First-principles data

When Cu3Sn (ε) is measured, the formation enthalpy is -30 kJ/mol. BEEF-vdW gives long-period superstructure ε-Cu3Sn a ΔH_f of 0.01 eV/atom.
MS2 predicts that red bronze KMo3O9 has a ΔH_f of -2.02 eV/atom.
vdW-DF2 predicts that orthorhombic CsPbBr3 (remark: it relaxed far from the starting structure) has a ΔH_f of -1.42 eV/atom.
Experimentally, ScF3 (Pm-3m) has a formation enthalpy of -1629.2 kJ/mol (298 K). revPBE gives ReO3-type ScF3 a ΔH_f of -3.87 eV/atom.
GGA-PBEsol gives tetragonal Cs5P5Se12 [#81] a ΔH_f of -0.62 eV/atom.
BEEF-vdW predicts that CsCl-type LuPd [Pm-3m] has a ΔH_f of -0.90 eV/atom.
HSE06+D3 predicts that orthorhombic Be4Si2O7(OH)2 [#36] has a ΔH_f of -2.60 eV/atom.
In experiments on ZnS (F-43m), the formation enthalpy is -205.98 kJ/mol (298 K, more stable of two crystalline forms). LAK gives zinc-blende ZnS [#216] a ΔH_f of -1.08 eV/atom.
When Ti2Ag (I4/mmm) is measured, the formation enthalpy is -6.901 kJ/mol (powder, direct synthesis calorimetry). revPBE+D3 gives Ti2Ag [I4/mmm] a ΔH_f of -0.06 eV/atom.
In experiments on NiFe2O4 (Fd-3m), the formation enthalpy is -1084 kJ/mol (298 K). r²SCAN gives inverse spinel NiFe2O4 [#74] a ΔH_f of -1.59 eV/atom.
When NaB3O5 (P21/c) is measured, the formation enthalpy is -2299.1 kJ/mol (monoclinic, 298 K). PET-OMat (a learned potential that was trained on PBE), at its own relaxed structure and not DFT's predicts that monoclinic NaB3O5 [#14] has a ΔH_f of -2.40 eV/atom.
GGA-PBE gives tetragonal Eu2ZnGe2OS6 [#113] a ΔH_f of -1.23 eV/atom.
LDA predicts that tetragonal LuAg2 [#139] has a ΔH_f of -0.36 eV/atom.
Experiment gives BaTiO3 (P4mm) a formation enthalpy of -1659.8 kJ/mol (298 K). r²SCAN gives cubic BaTiO3 [Pm-3m] a ΔH_f of -3.41 eV/atom.
Experimentally, TbN (Fm-3m) has a formation enthalpy of -350 kJ/mol (powder, 298 K, oxide melt solution calorimetry). optB86b-vdW gives NaCl-type TbN a ΔH_f of -1.88 eV/atom.
In the lab, K2WO4 (C2/m) shows a formation enthalpy of -1510.3 kJ/mol. PBE0 gives monoclinic K2WO4 [#12] a ΔH_f of -2.21 eV/atom.